First-principles data

PBEsol run on Pt₂GaSb (100) surface (Pmn2₁, no. 31), film 5.7 angstroms in thickness finished: WF = 4.82 eV
PBE run on cubic BaCl2 (Fm-3m), (111) surface, 4.3 Å film finished: IP = 7.00 eV
rSCAN run on MoS₂ (molybdenum(IV) sulfide), 2D sheet finished: IP = 6.16 eV
RPBE run on CsCl-type ScAl (110) surface, film 16.6 angstroms in thickness (remark: doubtful: it includes the strain energy of another functional's geometry) finished: surface energy per unit area = 1.14 J m⁻²
PBE run on ordered Sn₀.₅Si₀.₅O₂ (010) surface (Cmmm, no. 65), film 12.9 angstroms in thickness finished: electron affinity χ = 5.66 eV
PBEsol run on rutile TiO2 (P42/mnm), Bi substituting for Ti, 1 in 8 (remark: doubtful) finished: net μ_spin per cell = 0.480 μ_B, max. atomic spin moment ms = 0.091 μ_B
LDA run on ordered In₀.₅Al₀.₅Sb (112̄0) surface (R3m, no. 160), film 9.1 angstroms in thickness finished: electron affinity χ = 3.96 eV
PBEsol run on ThP (thorium monophosphide) (Pm3̄m, no. 221) finished: bulk modulus K = 115 GPa; vs experimental value: ThP (Fm-3m): bulk modulus 137 GPa (high-pressure X-ray diffraction)
r2SCAN run on Bi₂SbSe₃ (P3̄m1, no. 164), Ge on the Sb site (GeSb), on 1 of 4 sublattice sites finished: a-axis length = 4.522 Å, lattice parameter c = 9.140 Å, average of the 6 shortest interatomic distances from the doping site = 2.911 Å, lattice volume change on a per-atom basis = -1.016 %
HSE06@PBE run on GeS₂O₆ (P2₁/c, no. 14) finished: theoretical electronic band gap = 4.85 eV
SCAN run on C14 ScRu₂, Ti on the Sc site (TiSc), 25% Ti substitution (remark: doubtful: the average over energy may be far from the value at the Fermi level itself, and can even change the other way) finished: electronic DOS in a window of about ±0.4 eV centered on the Fermi energy = 0.988 states/eV per atom
PBEsol run on K₂AgBiSb₂ (P4̄m2, no. 115) finished: electronic DOS in a window of about ±0.4 eV centered on the Fermi energy = 0.149 states/eV per atom